compound  symmetry  case  functional  remark  result  experimental value
SnGe8Pb3  Pmm2  -  SevenNet-0 (machine-learned potential)  doubtful: it relaxed to a cell whose proportions differ from the given one's by over 8%  cell volume per atom 29.4 Å3/atom  -
BaIr2Cu intermetallic  R3m  (0001) in-plane biaxial strain of -3.6%, no out-of-plane cell relaxation  HSE12s+SOC  -  N(E) within ~0.2 eV of E_F 0.703 states/eV per atom; average band velocity magnitude at E_F 3.428 10⁵ m/s; energy difference ΔE with respect to the unstrained lattice 68.48 meV atom⁻¹; average in-plane stress (tensile positive) -14.74 GPa  -
RaAuTeF  P4/nmm  -  PBEsol  without LO-TO splitting  highest optical phonon frequency at Γ 220 cm-1  -
Cu2SnSb2 (copper tin antimonide)  R-3m  -  PBEsol  -  enthalpy of formation 0.11 eV per atom  -
HfAlSe  P4/nmm  on the lattice of HfGaSe  SCAN  -  calculated electronic band gap 0.00 eV  -
WZrTi2N4  Pmm2  -  SevenNet-l3i5 (machine-learned potential)  -  lowest zone-center optical phonon frequency (negative if imaginary) 20.65 cm-1  -
SrAgZnSi2 (strontium silver zinc silicide)  I-4m2  -  r²SCAN  -  ρ_ab (phonon-limited, 300 K) 13.07 μΩ cm; phonon contribution to the c-axis resistivity at 300 K 15.28 μΩ cm; electron-phonon coupling strength λ 0.290; conduction-electron mean free path at 300 K 15.05 nm  -
Mo4GeC2Sb  P-6m2  -  PET-OMAD-S (machine-learned potential)  -  lowest zone-center optical phonon frequency (negative if imaginary) 57.91 cm-1  -
Rb2CrCl4 (dirubidium tetrachlorochromate)  I4/mmm  -  r²SCAN  -  net spin moment 0.57 Bohr magnetons per atom  -
Ag2In3Al3 intermetallic  R32  -  HSE06  doubtful: it relaxed to a cell whose proportions differ from the given one's by over 8%  cell volume per atom 20.7 Å3/atom  -
HfSn5Se12 (hafnium tin selenide)  C2  -  r²SCAN  doubtful: the cell and its end members may not have kept one structure  energy relative to the composition-weighted average of SnSe2 and HfSe2 in their Fdd2 forms 50.87 meV atom⁻¹  -
Mo2CoB2  Immm  -  r²SCAN  without LO-TO splitting  highest optical phonon frequency at Γ 634 cm-1  -
Gd2Co2Si3Ge3  C2  -  HSE06  -  cell volume per atom 16.5 Å3/atom  -
Li3PSe4 (lithium tetraselenophosphate)  P-43m  -  SevenNet-0 (machine-learned potential)  -  cell volume per atom 31.4 Å3/atom  -
Li3TaO4 (lithium orthotantalate)  C2/m  under biaxial strain of -1% in the (001) plane  DD-PBE0  -  calculated electronic band gap 4.67 eV  unstrained Li3TaO4 (alloy, Fm-3m): band gap 4.65 eV
MgCdZn2S4 (magnesium cadmium zinc sulfide)  P3m1  -  PBEsol  -  electron effective mass 0.18 m_0  -
OsGa3 intermetallic  P4_2/mnm  -  PET-OMAD-S (machine-learned potential)  -  cell volume per atom 17.7 Å3/atom  -
Ba2HfSe4 (barium hafnium selenide)  I4/mmm  (001) in-plane biaxial strain of +1.5%, no out-of-plane cell relaxation  HSE06  -  calculated electronic band gap 1.18 eV  -
GaAl2N3 (gallium aluminum nitride)  Imm2  under 10 GPa  PBEsol+D3(BJ)  -  one-third of the trace of the high-frequency dielectric tensor 4.862; directionally averaged long-wavelength refractive index 2.205  GaAl2N3 (alloy, P63mc): refractive index 2.211 (film, along c, prism coupling at 632.8 nm)
Sc2Au3Ag intermetallic  P4mm  -  PBEsol  -  cell volume per atom 17.9 Å3/atom  -
Mn5Al2 intermetallic  R-3m  -  r²SCAN  -  net spin moment 1.81 Bohr magnetons per atom  -
Ga5P3As2  Cm  under 1 GPa  LDA  -  calculated min. direct gap 1.218 eV  GaP0.6As0.4 (alloy, F-43m): smallest direct gap 2.16 eV (polycrystal, 1e+17 carriers per cm³, 300 K, electroreflectance)
MoO3 (molybdic oxide)  Pnna  -  PBEsol  -  cell volume per atom 13.7 Å3/atom  MoO3 (Pnma): volume 12.69 Å³/atom (diffraction)
ScGa4AlSb6 (scandium gallium aluminum antimonide)  P3m1  -  PET-OMAD-S (machine-learned potential)  doubtful: the cell is unstable against strain in DFT  elastic constant C11 74.18 GPa; elastic constant C12 33.63 GPa; elastic constant C13 29.91 GPa; elastic constant C33 94.39 GPa; elastic constant C44 -9.13 GPa  -